DFT results

| Compound | Space group | Case | Functional | Remark | Result | experimental value |
|---|---|---|---|---|---|---|
| MgIn2 intermetallic | #12 | - | PBEsol | - | E_form -0.08 eV/atom | - |
| rutile (titanium(IV) oxide) | - | (100) surface, 11.5 Å film | HSE06 | - | IP 8.67 eV | TiO2 (P42/mnm): ionisation energy = 8.2 eV ((110) face) |
| ThAu intermetallic | #63 | Zr_Th defect, 1 in 12 | r2SCAN | - | lattice parameter a 3.835 Å; unit cell dimension b 11.67 Å; c-axis length 4.575 Å; doped-site bond distance d_avg, averaged over the 7 nearest neighbours 2.967 Å; relative change in volume per atom -1.833 % | - |
| TeS2 | C2 | - | PBE+D3(BJ) | - | V/N 24.6 Å3/atom | - |
| zinc-blende gallium(III) antimonide | - | - | PBE+D3(BJ) | doubtful: it includes the strain energy of another functional's geometry | E_form -0.09 eV/atom | formation enthalpy = -41.8 kJ/mol (298 K) |
| CdZnSiO4 | #24 | v_Cd^{0} defect, 28-atom cell, from the pure elements | MACE-MPA-0 (machine-learned potential) | - | ΔE_f 4.83 eV | - |
| BaZnOS | Cmcm | (100) surface, 5.9 Å film | revTPSS | doubtful: it includes the strain energy of another functional's geometry | γ_surf 0.74 J/m² | - |
| GeSb2SeTe3 | #160 | - | HSEsol | doubtful: the step to a band edge, which was taken from another method's bands, may not hold here | calculated band-gap energy 0.23 eV | - |
| HfNbNO3 | P21 | - | PBE0@PBE | - | calculated E_g (direct) 4.914 eV | - |
| ordered W0.5Mo0.5O3 | #4 | Ta_W defect, 1 in 4 | PBE | - | calculated largest E_g near the Fermi energy 1.340 eV; calculated occupied-unoccupied gap 0.000 eV | - |
| α-zirconium(0001) slab | #194 | 12.9 Å film | r2SCAN | - | DOS within ~0.2 eV of E_F 1.149 states/eV per atom | - |
| Al2CS(11-20) slab | #160 | 3.4 Å film | HSEsol | - | calculated band-gap energy 2.62 eV | - |